Calculated properties

formula; space group; system; experimental value; theory; remark; result
MgCdSe2; #1; -; -; DFT-PBEsol; -; calculated bandgap energy 1.27 eV
rock-salt BaTe; Fm-3m; -; volume = 42.62 Å³/atom (diffraction); WC; -; atomic volume 42.1 Å³ per atom
Sr5CaO6; #12; -; -; rigid-ion Morse (force field); -; lowest zone-centre optic mode frequency (negative when imaginary) 118.1 cm⁻¹
Ti4RhAu3; #139; -; -; DFT (r2SCAN); -; "DOS within ~0.2 eV of EF 1.093 states/eV per atom; Voigt–Reuss–Hill shear modulus 61.42 GPa; isotropic Young's modulus in the Voigt–Reuss–Hill (VRH) scheme 164.5 GPa; elastic modulus C11 220.9 GPa; elastic modulus C12 137.0 GPa; elastic modulus C13 138.6 GPa"
ZrWNb2; #225; -; -; DFT-PBEsol; doubtful: two programs disagree under PBEsol; λ 1.239
Y3MoO6; #148; -; -; DFT (r2SCAN); -; "a-axis lattice constant 9.480 angstrom; lattice parameter c 10.90 angstrom; crystal density 5.387 g/cm3; mean nearest-neighbor separation 2.164 angstrom; average distance from Y to its 6 nearest neighbors 2.280 angstrom"
Y3ScC2Te2; P3m1; -; -; PET-OMat-S (machine-learned potential); -; "Voigt–Reuss–Hill shear modulus 58.97 GPa; isotropic Young's modulus in the Voigt–Reuss–Hill (VRH) scheme 144.7 GPa; elastic modulus C11 158.3 GPa; elastic modulus C12 47.96 GPa; elastic modulus C13 53.03 GPa; elastic modulus C33 172.0 GPa"
MgPt2In; #123; -; -; DFT (LDA); -; formation enthalpy -0.70 eV atom⁻¹
MgZrZn6; #123; -; -; rSCAN; -; DOS within ~0.2 eV of EF 0.520 states/eV per atom
Pb2MnTeO6; #225; keeping the Ba2MnTeO6 lattice; -; PET-OMat-S (machine-learned potential); -; lowest zone-centre optic mode frequency (negative when imaginary) -138.3 cm⁻¹
Pb5Se4Te; #166; -; -; GFN1-xTB (tight binding); -; lowest zone-centre optic mode frequency (negative when imaginary) -53.78 cm⁻¹
SrNa2SiS3Se; #1; keeping the SrAg2SiS3Se lattice; -; DFT (LDA); -; calculated bandgap energy 2.29 eV
La2CrNiO6; #148; -; -; DFT (r2SCAN); -; formation enthalpy -2.82 eV atom⁻¹
CdAs2 (cadmium diarsenide); #98; -4.5% biaxial strain parallel to (110), zero out-of-plane strain; -; hybrid DFT (HSE06); -; "calculated minimum direct energy gap 1.701 eV; strain energy 42.88 meV atom⁻¹; average of the two in-plane principal stresses (tension taken as positive) -6.720 GPa"
ScPtCuIn; #216; keeping the ScPtPdIn lattice; -; DFT-PBEsol; -; "lowest zone-centre optic mode frequency (negative when imaginary) 73.01 cm⁻¹; λ 0.815; average distance an electron travels between collisions at 300 K 3.208 nm"
Ga7AlSe8; #156; -; -; r²SCAN+D3(BJ); -; formation enthalpy -0.70 eV atom⁻¹
MgZnSi2Sb2P2; #5; -; -; HISS; doubtful: it includes the strain energy of another functional's geometry; energy of mixing ΔE_mix (reference states: MgZnSi2P4 and MgZnSi2Sb4, both in space group I-4) 65.55 meV atom⁻¹
NaBaYWO6; F-43m; -; -; DD-PBE0; -; calculated minimum direct energy gap 4.345 eV
LuAlO3 (LuAP); #74; -; -; LDA (VWN); -; calculated minimum direct energy gap 4.395 eV
rocksalt indium nitride; #225; +6.75% [110]/[001] shear strain; -; DFT (r2SCAN); -; lowest zone-centre optic mode frequency (negative when imaginary) 278.8 cm⁻¹
double perovskite Ba2MgTeO6; -; -; -; PET-OMat-S (machine-learned potential); -; B0 110 GPa
VTa4NbC6; #164; -; -; PET-OMAD-S (machine-learned potential); -; "Voigt–Reuss–Hill shear modulus 161.1 GPa; isotropic Young's modulus in the Voigt–Reuss–Hill (VRH) scheme 409.0 GPa; elastic modulus C11 501.0 GPa; elastic modulus C12 172.3 GPa; elastic modulus C13 216.9 GPa; elastic modulus C33 447.9 GPa"
Na2AcYS4; #10; -; -; hybrid DFT (HSE06); -; formation enthalpy -2.02 eV atom⁻¹
Ca2Zn3CdGa2Al2; C2; -; -; DFT-PBEsol; -; "longitudinal wave velocity of the polycrystalline aggregate 4.634 km s⁻¹; aggregate shear-wave velocity VS 2.553 km s⁻¹; θD^el 315.4 K"